Simulation summary

Crystal	Symmetry	Case	Theory	Remark	Result	experiment
LaSbRu2O6	R3, rhombohedral	-	BLYP	doubtful: it includes the strain energy of another functional's geometry	formation enthalpy -1.54 eV atom⁻¹	-
MnZnTe2	Cm	-0.75% biaxial strain in the (010) plane	DFT-PBE	-	largest Zn–ligand distance in the first coordination shell 2.678 Å; strain perpendicular to the (010) plane 0.657 %	-
Nb4MoN5	R-3m, rhombohedral	-	DFT-PBEsol	doubtful	near-Fermi-level density of states (DOS, window half-width ≈ 0.2 eV) 0.492 states/eV per atom	-
VNiCu	Imm2	-1.5% uniaxial strain along [001]	DFT (r2SCAN)	-	mean carrier speed at the Fermi energy 3.981 10⁵ m/s	-
Zn3S2Se	Cc	-	DFT (LDA)	-	energy per atom referenced to the Imm2 atomic arrangement -0.454 meV/atom	-
Ti3SeS2	P-6m2, hexagonal	+0.5% [0001] uniaxial strain	DFT-PBE	doubtful	near-Fermi-level density of states (DOS, window half-width ≈ 0.2 eV) 0.221 states/eV per atom	-
W3MoO12	P4mm	+1.5% biaxial strain in the (001) plane	DFT-PBEsol	-	a-axis length 5.400 Å; c 7.785 Å; density 6.139 g/cm^3; average nearest-neighbor distance 1.843 Å; shortest Mo–X distance (X in the first shell) 1.744 Å; largest Mo–ligand distance in the first coordination shell 1.916 Å	-
MoReSe4	-	2D sheet	DFT-PBEsol	-	near-Fermi-level density of states (DOS, window half-width ≈ 0.2 eV) 0.438 states/eV per atom	-
ordered SnS1.25Se0.75	-	2D sheet, biaxial strain ε_∥ = +4.8%	PW91	doubtful	electron affinity χ 5.43 eV	-
GaAlO3	R3c, rhombohedral	-	DFT-PBEsol	-	calculated bandgap 3.94 eV	GaAlO3 (alloy, R-3c): band gap 6.45 eV (film, XPS energy-loss onset)
Hf4Zr2SiGeO16	P-4m2, tetragonal	-	DFT-PBEsol	-	density 7.112 g/cm^3; average nearest-neighbor distance 1.864 Å; a-axis length 6.727 Å; c 6.466 Å; mean bond length between the Zr site and its 4 nearest neighbours 1.928 Å	-
α-divanadium pentoxide	-	under biaxial strain of +1% in the (100) plane, other dimensions fixed	PBE0	-	calculated bandgap 4.14 eV	unstrained V2O5 (orthorhombic layered (Pmmn)): optical gap 2.3 eV (single crystal, 300 K, transmission EELS)
La3YO6	Pm, monoclinic	(001) in-plane biaxial strain of -1%	BLYP	doubtful	m_e* 1.81 m_0	-
Sc4GaN5	I4/mmm	-	PET-OMAD-S (machine-learned potential)	-	formation enthalpy -1.68 eV atom⁻¹	-
AuAl5S8	F-43m	-	DFT (r2SCAN)	-	mean atomic volume 18.3 A^3/atom	-
molybdenum(IV) telluride	-	2D sheet, biaxial strain ε_∥ = +2%	DFT (LDA)	-	average nearest-neighbor distance 2.694 Å; thickness excluding van der Waals radii 3.531 Å; shortest Te–X distance (X in the first shell) 2.694 Å; largest Te–ligand distance in the first coordination shell 2.694 Å	-